Task: estimate the PBE result for lithium niobite in P6_3/mmc (under biaxial strain of +0.5% in the (0001) plane).
Answer: ε_s 16

In experiments on WO3 (P21/c), the density is 7.16 g/cm³.
Q: What does PBE give for tungstic oxide in Cmcm?
A: The cell length a is 5.512 angstrom, the b lattice parameter is 5.538 angstrom, the lattice parameter c is 7.537 angstrom, the D_calc is 6.693 g/cc and the largest O–ligand distance in the first coordination shell is 1.911 angstrom.

Q: What does r2SCAN give for SrTlMnO4 in P212121?
A: The net magnetic moment μ is 0.3 Bohr magnetons per atom.

Task: estimate the MACE-MPA-0 (machine-learned potential) result for PbSrSe2 in R-3m (with the lattice vectors of CaPbSe2) (remark: without LO-TO splitting).
Answer: highest-frequency Γ mode without LO–TO splitting 156 cm-1

Q: What does RPBE give for WHfSe8 in P422?
A: The ΔH_f is -0.4 eV per atom.

Task: estimate the PBE+D3(BJ) result for 4H-tin(IV) sulfide in P6_3mc.
Answer: Hill shear modulus 23.51 GPa, polycrystalline Young's modulus (Hill) 57.76 GPa, elastic constant C11 125.8 GPa, elastic constant C12 32.67 GPa and elastic constant C13 12.35 GPa

Task: estimate the PBE result for Ni2Pd in I4/mmm (alternating spin-up and spin-down (110) planes).
Answer: D_calc 9.969 g/cc and mean nearest-neighbour (NN) spacing 2.504 angstrom

Q: What does r2SCAN give for Zn3SeTe2 in P-3m1?
A: The density of states N(E) averaged over approximately E_F ± 0.2 eV is 0.319 states/eV per atom.

Q: What does LAK give for ordered MnGa0.5Al0.5Sn in P4mm (alternating spin-up and spin-down (100) planes)?
A: The net magnetic moment μ is 0.0 Bohr magnetons per atom.

Q: What does LDA give for a 2D form of gallium monosulfide (+4.5% in-plane biaxial strain) (remark: doubtful)?
A: The hole conductivity effective mass (directional harmonic mean) is 1.718 m_e.

Q: What does HSE06@PBE give for ordered SnS0.5Se1.5 in P2/m ((001) biaxial strain, ε_∥ = +3.6%, ε_⊥ = 0)?
A: The calculated electronic band gap is 1.0 eV.

Q: What does PET-OMat-S (machine-learned potential) give for Si3NbC4 in Cmmm?
A: The Hill shear modulus is 117.8 GPa, the polycrystalline Young's modulus (Hill) is 300.4 GPa, the Poisson's ratio (Hill) is 0.275, the aggregate compressional wave velocity V_P is 8.714 km s⁻¹, the transverse sound velocity v_t of the polycrystalline aggregate is 4.857 km s⁻¹ and the Debye temperature derived from elastic moduli is 764.1 K.

Q: What does PBEsol give for Sr3CoIrO6 in R-3c?
A: The net magnetic moment μ is 0.4 Bohr magnetons per atom.

Task: estimate the HSE06 result for TiSi2O6 in C222 (C222-type order, 33% pairs of dissimilar atoms).
Answer: calculated electronic band gap 5.2 eV

Task: estimate the r2SCAN result for Pb4C3Ge in P-4m2.
Answer: atomic volume 22 Å3/atom

Q: What does PBE give for a 2D form of nickel dibromide?
A: The largest single-site spin moment (m_max) is 1.389 μB.

Task: estimate the PBEsol result for WHfO5 in Cm (under biaxial strain of +1% in the (100) plane) (remark: doubtful).
Answer: hole conductivity effective mass (directional harmonic mean) 3.200 m_e

Task: estimate the PBE result for ordered Ge0.125Si0.875C in R3m.
Answer: calculated electronic band gap 1.7 eV

Q: What does PET-OMat-S (machine-learned potential) give for ordered Ga0.5Al0.5As in P3m1?
A: The ΔH_f is -0.4 eV per atom.

Task: estimate the revPBE result for AlScLi2O4 in P-3m1 (remark: without LO-TO splitting).
Answer: highest-frequency Γ mode without LO–TO splitting 916 cm-1

Task: estimate the PBEsol result for a sheet of NiO (+2.4% uniaxial strain in its plane, at right angles to a shortest lattice vector, other dimensions held).
Answer: density of states N(E) averaged over approximately E_F ± 0.2 eV 0.702 states/eV per atom, spin polarisation near the Fermi level -42.83 %, largest single-site spin moment (m_max) 0.883 μB, strain energy 8.473 meV per atom and in-plane uniaxial stress (+ tensile, − compressive) 3.178 N/m

Task: estimate the PBE0 result for InSbTe3 in Cm.
Answer: calculated electronic band gap 1.3 eV

Q: What does PBEsol give for ordered Mg0.4Cd0.2Zn0.4S in R3m?
A: The ΔH_f is -1.0 eV per atom.

When LaOCl (P4/nmm) is measured, the static permittivity is 10.8 (nanostructure, along c).
Task: estimate the PBE result for tetragonal lanthanum oxide chloride in P4/nmm (under biaxial strain of +1.5% in the (100) plane).
Answer: ε_s 19

Q: What does GFN1-xTB (tight binding) give for CSi7 in R3 (under biaxial strain of +1.6% in the (0001) plane)?
A: The atomic volume is 18 Å3/atom.

Q: What does AM05 give for GeSn2N4 in P21/m?
A: The calculated minimum vertical band gap is 0.600 eV.

Task: estimate the PBEsol result for MoFeAs2 in Pmn2_1 (under biaxial strain of -4.5% in the (100) plane).
Answer: net magnetic moment μ 0.5 Bohr magnetons per atom

Measurements on CsPbCl3 (Pm-3m) at ambient pressure find a volume of 35.22 Å³/atom (diffraction).
Task: estimate the PET-MAD-S 1.6+D3(BJ) (machine-learned potential) result for alpha-cesium lead trichloride (at 2 GPa).
Answer: atomic volume 34 Å3/atom

Task: estimate the PBEsol result for a 2D form of Bi3SbS6 (remark: doubtful).
Answer: ionization potential (IP) 6.1 eV

Task: estimate the MACE-MPA-0 (machine-learned potential) result for EuBaTi2O6 in P4/mmm.
Answer: bulk modulus B_0 175 GPa

Q: What does PBEsol give for ordered Sn0.2Si0.8C in R3m (under biaxial strain of +0.75% in the (10-10) plane)?
A: The lattice parameter c is 39.50 angstrom, the D_calc is 4.190 g/cc, the mean nearest-neighbour (NN) spacing is 1.911 angstrom, the shortest bond length from C to its first coordination sphere is 1.860 angstrom, the largest C–ligand distance in the first coordination shell is 2.059 angstrom and the ε_zz (z normal to the (10-10) plane) is -0.286 %.

Task: estimate the r2SCAN result for dicalcium germanate in P2_1/c (with the lattice vectors of Ca2SiO4).
Answer: calculated electronic band gap 4.9 eV